YScInGa (space group F-43m) by SOGGA => energy of formation -0.54 eV/atom
Sc3InO (space group Pm-3m) by WC => calculated band gap 0.00 eV
Ti3Zn2Ge (space group P4/mmm) by LAK (remark: doubtful) => volume 16.1 Å³/atom
AlNbO4 (space group I4_1md) by DFT (PBEsol) => mean electron mass 1.63 m_e
Ga5Al2NAs6 (space group R3m) by TM (remark: doubtful: it includes the strain energy of another functional's geometry) => energy of formation -0.22 eV/atom
Ge2BiSbTe5 (space group R3m) by HSE06 hybrid DFT => calculated smallest direct gap 0.415 eV
WPtNi2 (space group I-4m2) by HSE06 hybrid DFT => energy of formation -0.12 eV/atom
Ag5Sn (space group P-62m) by PET-OMAD-S (machine-learned potential) (remark: without LO-TO splitting) => top optical phonon 157 cm-1
Hf5Mg (space group P4/mmm) by MACE-MPA-0 (machine-learned potential) => volume 22.4 Å³/atom
Nb2AlC (space group R-3m) by optB88-vdW => density of states within about 0.2 eV of the Fermi level 0.569 states/eV per atom, mean Fermi velocity 4.011 10⁵ m/s
MgCeSn (space group I4/mmm), +1% isotropic strain within the (100) plane by DFT-LDA => density of states within about 0.2 eV of the Fermi level 3.408 states/eV per atom, spin polarisation near the Fermi level 76.23 %, largest spin moment on one atom 0.717 μB; vs measured: unstrained MgCeSn (Pnma): ordered moment = 1.45 μB (for Ce, 2 K, neutron powder diffraction)
MgO by DFT (PBEsol) => calculated smallest direct gap 4.672 eV; vs measured: band gap = 7.8 eV (direct)
YScCu2O4 (space group P-3m1) by DFT (PBEsol) (remark: doubtful: two programs disagree under PBEsol) => hole mass (harmonic mean over directions) 1.832 m_e
SnPtS3Se (space group C2/m) by PET-OMAD-S (machine-learned potential) => lowest optical phonon at the zone centre (negative if imaginary) 64.19 cm⁻¹, mean lattice thermal conductivity at 300 K 10.29 W/(m K), mean lattice thermal conductivity at 300 K with a single isotope of each element 10.53 W/(m K)
Sc2Se3 (space group R-3m) by DFT-LDA => bulk modulus 40 GPa
YCuNiGe2 (space group I-4m2) by PET-OMat-S (machine-learned potential) => elastic constant C44 59.23 GPa, Poisson's ratio (Hill average) 0.303, longitudinal speed of sound in a polycrystal 4.956 km/s, transverse speed of sound in a polycrystal 2.635 km/s, elastic Debye temperature 344.1 K